First-principles data

Q: What does evGW0@PBEsol give for monoclinic Ga3Al3Sb2PAs3 (space group Cm, monoclinic) (+3% uniaxial strain along [100], other dimensions held)?
A: The calculated smallest direct gap is 1.575 eV.

Task: estimate the DFT (PBEsol) result for BaTi2O5 (space group Pnma) (+1.6% uniaxial strain along [010], other dimensions held).
Answer: calculated smallest direct gap 2.934 eV

Q: What does AM05 give for beta-molybdenum disilicide (space group P6_222, hexagonal) (-1.5% uniaxial strain along [11-20], other dimensions held) (remark: doubtful: the gap is so narrow that the bands may be crossed or inverted)?
A: The calculated smallest direct gap is 0.558 eV.

Task: estimate the HSE06+D3 result for C6Cl2N4S2 (space group P21/c) (at 6 GPa).
Answer: calculated smallest direct gap 1.756 eV and hole effective mass mh* harmonically averaged over directions 2.172 mₑ

Q: What does B3PW91 give for triclinic Pb4H6Cl10Si4 (space group P-1, triclinic)?
A: The calculated smallest direct gap is 3.386 eV.

Q: What does hybrid DFT (HSE06) give for NaLiV2Se3S (space group C2/m) (-1.5% biaxial strain in the (001) plane)?
A: The calculated smallest direct gap is 0.794 eV, the hole effective mass mh* harmonically averaged over directions is 1.116 mₑ, the energy difference ΔE with respect to the unstrained lattice is 3.991 meV per atom and the mean biaxial stress (tension positive) is -2.588 GPa.

Task: estimate the DFT (PBEsol) result for monoclinic calcium tellurite (CaTeO3) (space group P2_1/c, monoclinic) (on the lattice of SrTeO3).
Answer: calculated smallest direct gap 3.774 eV

Task: estimate the DD-RSH-CAM result for GaS (space group Pnnm).
Answer: calculated smallest direct gap 3.240 eV
In the lab, GaS (P63/mmc) shows a smallest direct gap of 3.05 eV.

Q: What does HSE06+D3 give for TeSbCl (space group P3m1)?
A: The calculated smallest direct gap is 1.650 eV, the modulus of rigidity (Hill average) is 11.98 GPa, the E_VRH is 29.78 GPa, the stiffness matrix element C11 is 59.73 GPa, the stiffness matrix element C12 is 14.48 GPa and the stiffness matrix element C13 is 8.16 GPa.

Q: What does hybrid DFT (HSE06) give for paratellurite (tellurium dioxide) (+3% biaxial strain in the (001) plane, other dimensions held)?
A: The calculated smallest direct gap is 4.064 eV, the hole effective mass mh* harmonically averaged over directions is 5.015 mₑ, the median ħω of optical transitions is 7.791 eV, the energy difference ΔE with respect to the unstrained lattice is 4.856 meV per atom and the mean biaxial stress (tension positive) is 1.985 GPa.
In experiments on unstrained TeO2 (alpha-TeO2 (paratellurite), P41212), the smallest direct gap is 3.79 eV (powder, diffuse reflectance spectroscopy).

Task: estimate the DFT (r2SCAN) result for tetragonal calcium squarate (CaC4O4) (space group I4_1/amd, tetragonal).
Answer: calculated smallest direct gap 4.279 eV

Task: estimate the DFT (r2SCAN) result for rhombohedral ordered Sr0.5Ca0.5O (space group R-3m, rhombohedral) (-1% biaxial strain in the (0001) plane).
Answer: calculated smallest direct gap 4.090 eV

Task: estimate the DFT-LDA result for trigonal Na2BeGeP2 (space group P3m1, trigonal).
Answer: calculated smallest direct gap 1.684 eV

Task: estimate the hybrid DFT (HSE06) result for BaScSiF (space group P4/nmm).
Answer: calculated smallest direct gap 1.397 eV

Task: estimate the HSEsol result for chalcopyrite silver aluminium selenide (space group I-42d, tetragonal).
Answer: calculated smallest direct gap 2.131 eV and hole effective mass mh* harmonically averaged over directions 0.447 mₑ
When AgAlSe2 (I-42d) is measured, the band gap is 2.55 eV (chalcopyrite).

Task: estimate the N12 result for tetragonal TaVP2O10 (space group P4mm, tetragonal) (at 2 GPa).
Answer: calculated smallest direct gap 1.626 eV